DFT results

cubic ZnFe3S4 (zinc iron sulfide) [P-43m]
functional: OFR2
remark: not the ground state; doubtful
mean density of states in a window of roughly ±0.2 eV centred on EF: 1.031 states/eV per atom

trigonal Mg2SiO4 [P-3m1]
functional: vdW-DF2
calculated lowest direct bandgap: 5.010 eV
lab value: Mg2SiO4 (forsterite, Pnma): band gap = 7.8 eV

cubic AuPF6 [Fm-3m]
functional: DFT-r2SCAN
electron effective mass m*: 0.70 mₑ

trigonal Zr3NbMg2C2 (zirconium niobium magnesium carbide) [P3m1], P3m1 order with 17% unlike pairs
functional: r2SCAN+SOC
mean density of states in a window of roughly ±0.4 eV centred on EF: 0.675 states/eV per atom

θ-Al2Cu [I4/mcm]
functional: DFT-PBEsol
mean density of states in a window of roughly ±0.2 eV centred on EF: 0.343 states/eV per atom
isotropic shear modulus μ (Hill approximation): 43.43 GPa
polycrystalline Young's modulus (Hill): 115.0 GPa
C11: 182.5 GPa
C12: 77.27 GPa
C13: 66.06 GPa
lab value: shear modulus = 41.4 GPa (4.2 K, ultrasonic pulse-echo), Young's modulus = 109.9 GPa (theta phase, 4.2 K, pulse-echo-overlap ultrasound)

hexagonal Nb3GeO6 [P6322], +1.6% biaxial strain in the (0001) plane
functional: MS2
mean density of states in a window of roughly ±0.4 eV centred on EF: 0.429 states/eV per atom

Cd3Hg2Se5 [Imm2]
functional: DFT-r2SCAN
Debye characteristic temperature from elastic data: 163.8 K

WSnS4 [Cm]
functional: DFT-HSE06
calculated energy gap: 0.00 eV